Benchmark for C33H20 (I-4)

### Volume
| source | value | notes |
|---|---|---|
| r2SCAN+rVV10 | 10.51 Å³/atom | calculated |
| lab | 11.39 Å³/atom | 293 K, diffraction |